{"formula": "(001) monoclinic disilver carbonate surface", "case": "9.8 Å thick film", "xc": "GGA-PBEsol", "electron affinity [eV]": 5.0}
{"formula": "ZrTiO4 (zirconium titanate)", "sg": "Pmma, No. 51", "case": "(100) slab, 7.8 Å thick film", "xc": "TPSS", "electron affinity [eV]": 4.2}
{"formula": "epsilon-indium(II) selenide", "sg": "P-6m2, No. 187", "case": "2D form, layer number N = 1", "xc": "optB86b-vdW", "electron affinity [eV]": 4.5, "observed": "InSe (layered, R3m): electron affinity 4.45 eV (few layers)"}
{"formula": "MgS (magnesium monosulfide)", "case": "slab model of the (001) surface, ~10 Å thick, outermost Mg replaced by Ca", "xc": "GGA-PBE", "electron affinity [eV]": 2.0}
{"formula": "Hf2S2TeSe", "case": "sheet", "xc": "RPBE", "electron affinity [eV]": 5.0}
{"formula": "cinnabar CdTe", "sg": "P3121", "case": "(10-10) surface, 13.1 Å film", "xc": "PBE+D3(BJ)", "electron affinity [eV]": 3.9, "observed": "CdTe (zinc blende, F-43m): electron affinity 4.28 eV (300 K)"}
{"formula": "In2GaSe3", "sg": "Cm", "case": "sheet, 1 layer", "xc": "PBE+D3(BJ)", "electron affinity [eV]": 4.3}
{"formula": "rhombohedral diantimony triselenide", "sg": "R-3m, No. 166", "case": "2D form, layer number N = 1", "xc": "PBE+D3(BJ)", "electron affinity [eV]": 4.8, "observed": "Sb2Se3 (Pnma): electron affinity 4.15 eV"}
{"formula": "(11-20) BiYO3 surface", "sg": "P3m1, No. 156", "case": "7.5 Å thick film", "xc": "HSE06@PBE", "electron affinity [eV]": 1.5}
{"formula": "tolbachite (copper dichloride)", "case": "2D form, 3 monolayers", "xc": "PBE+D3(BJ)", "electron affinity [eV]": 6.5}
{"formula": "HfGeO4 (hafnium germanate)", "sg": "P2/c, No. 13", "case": "(001) slab, 4.9 Å thick film", "xc": "WC", "electron affinity [eV]": 2.9}
{"formula": "Ge2SiC", "sg": "P3m1", "case": "(11-20) surface, 3.5 Å film", "xc": "r²SCAN", "electron affinity [eV]": 4.4}
{"formula": "SrCaH4", "case": "slab model of the (010) surface, ~14 Å thick, indexed on the ordered crystal's axes, outermost H replaced by Br", "xc": "GGA-PBE", "electron affinity [eV]": 2.9}
{"formula": "MoSeS (molybdenum sulfoselenide)", "sg": "Pm, No. 6", "case": "2D form, layer number N = 1", "xc": "GGA-PBEsol", "electron affinity [eV]": 3.9}
{"formula": "NaBH4 (sodium tetrahydridoborate)", "sg": "P42/nmc, No. 137", "case": "(001) slab, 8.7 Å thick film", "xc": "HSE", "electron affinity [eV]": 0.8}
{"formula": "(11-20) ilmenite-type magnesium titanium trioxide surface", "case": "5.1 Å thick film", "xc": "GGA-PBEsol", "electron affinity [eV]": 3.6}
{"formula": "BN (boron nitride)", "case": "C on the N site in a sheet, C doping level: 6.25%", "xc": "HSE06@PBE", "electron affinity [eV]": 4.3}
{"formula": "CuAsS", "case": "slab model of the (001) surface, ~11 Å thick, outermost As replaced by Li", "xc": "r²SCAN", "electron affinity [eV]": 4.2}
{"formula": "(11-20) GaBAs2 surface", "sg": "P3m1, No. 156", "case": "9.3 Å thick film", "xc": "GGA-PBE", "electron affinity [eV]": 4.2}
{"formula": "(001) scheelite-type calcium wolframate surface", "case": "8.6 Å thick film", "xc": "HSE06@PBE", "electron affinity [eV]": 3.0}
{"formula": "(11-20) InAlSb2 surface", "sg": "R3m, No. 160", "case": "11.4 Å thick film", "xc": "GGA-PBE", "electron affinity [eV]": 4.1}
{"formula": "Al2NP", "sg": "R3m", "case": "(11-20) surface, 8.6 Å film", "xc": "GGA-PBE", "electron affinity [eV]": 4.4}
{"formula": "(11-20) Al2PAs surface", "sg": "R3m, No. 160", "case": "11.8 Å thick film", "xc": "DFT-LDA", "electron affinity [eV]": 4.5}
{"formula": "(100) Cd2ZnTe3 surface", "sg": "I-4m2, No. 119", "case": "9.0 Å thick film", "xc": "revPBE+D3(BJ)", "electron affinity [eV]": 3.3}
{"formula": "SiS2 (silicon(IV) sulfide)", "case": "2D form", "xc": "PBE+D3", "electron affinity [eV]": 3.2}
{"formula": "Zn2PI", "sg": "R3m, No. 160", "case": "2D form, layer number N = 1", "xc": "HSE06@PBE", "remark": "doubtful", "electron affinity [eV]": 2.9}
{"formula": "Sb4SeTe5", "sg": "C2/m, No. 12", "case": "2D form, layer number N = 1", "xc": "rev-vdW-DF2", "electron affinity [eV]": 4.5}
{"formula": "(100) Hg5STe4 surface", "sg": "Imm2, No. 44", "case": "6.8 Å thick film", "xc": "GGA-PBEsol", "electron affinity [eV]": 4.2}
{"formula": "hexagonal-diamond Ge", "sg": "P63/mmc", "case": "(11-20) surface, 8.0 Å film, hydrogen-capped", "xc": "r²SCAN", "electron affinity [eV]": 3.1}
{"formula": "Sn3Se2S4", "case": "Zr on the Sn site (site 1 of 2) in a sheet, 1 of 12 replaced", "xc": "PBE0@PBE", "electron affinity [eV]": 4.9}
{"formula": "(11-20) ferroelectric lithium metatantalate surface", "sg": "R3c, No. 161", "case": "7.7 Å thick film", "xc": "r²SCAN", "electron affinity [eV]": 3.7}
{"formula": "orthorhombic tridymite (SiO2)", "sg": "C2221", "case": "(110) surface, 13.2 Å film", "xc": "HSE", "electron affinity [eV]": 4.4, "observed": "SiO2 (amorphous): electron affinity 0.9 eV (298 K)"}